Computed values

Calculations on the Rb2Na (10-13) surface (P63/mmc) with r2SCAN+rVV10 (remark: perhaps lowered by a distortion) yield a γ_surf of 0.11 J/m².
Calculations on Ba4ZrS6 (R-3c) with DFT-r2SCAN yield a modulus of rigidity (G) of 28 GPa and a Young's modulus of 70 GPa.
Calculations on K2Si2O5 (I4/m) with DFT-r2SCAN yield a modulus of rigidity (G) of 23 GPa and a Young's modulus of 56 GPa. Measurements on K2Si2O5 (amorphous) find a shear modulus of 18 GPa and a Young's modulus of 48.9 GPa.
With r2SCAN+rVV10, we obtain for SrLa2Te4 (I-42d) a density of 6.29 g/cc, a ΔE vs. competing phases of -1 meV atom⁻¹ and an energy of cohesion of 4.85 eV/atom.
Calculations on HfGe2 (C2/m) with DFT-r2SCAN yield a magnetic moment per atom of 0.00 Bohr magnetons per atom.
With r2SCAN+rVV10, we obtain for the Mg2RhGa (0001) surface (P63/mmc) a workfunction of 3.21 eV.
With DFT-r2SCAN, we obtain for BeGa2O4 (Pnma) a modulus of rigidity (G) of 115 GPa and a Young's modulus of 293 GPa.
With DFT-r2SCAN, we obtain for Zr5Ir3Au7 (Cm) a density of 14.67 g/cc, a ΔE vs. competing phases of 11 meV atom⁻¹, an energy of cohesion of 5.63 eV/atom and a DOS at the Fermi level of 0.32 per eV per atom.
Calculations on Cs2Cu2TiGeO6 (P2/c) with r2SCAN+rVV10 yield a ΔEf of -1.90 eV/atom.
With DFT-r2SCAN, we obtain for the Ga4GeBiAs2 (011) surface (Pmm2) a γ_surf of 0.62 J/m².
With DFT-r2SCAN, we obtain for Sr21Eu2O24 (P2/m) a modulus of rigidity (G) of 56 GPa and a Young's modulus of 140 GPa.
Calculations on RuOs2Te6 (Pbca) with the study of doping limits (r2SCAN+rVV10, against HSE06's band edges) yield a p-type doping limit relative to the valence band maximum of -0.07 eV and a depth of the n-type pinning level below the bottom of the conduction band of -1.22 eV.
With DFT-r2SCAN, we obtain for Ca4SnSe4S (C2/m) a bulk modulus B0 of 53 GPa.
Calculations on Na3Mg4Au3Sb2O12 (C2/m) with a hybrid's calculation of manganese's light (HSE06 ΔSCF on r2SCAN+U's structure, scaled to measurement) yield an emission energy Eem of Mn²⁺ of 1.53 eV.
Calculations on B2AsP (Pna21) with DFT-r2SCAN yield a density of 4.19 g/cc, a ΔE vs. competing phases of 28 meV atom⁻¹ and an energy of cohesion of 4.94 eV/atom.
With an estimate of Ce³⁺'s light (r2SCAN+U ΔSCF and a learned potential's force constants, scaled to measurement), we obtain for Na3LaH2O2 (I4/mmm) a predicted energy of the 5d–4f luminescence of Ce³⁺ of 1.95 eV.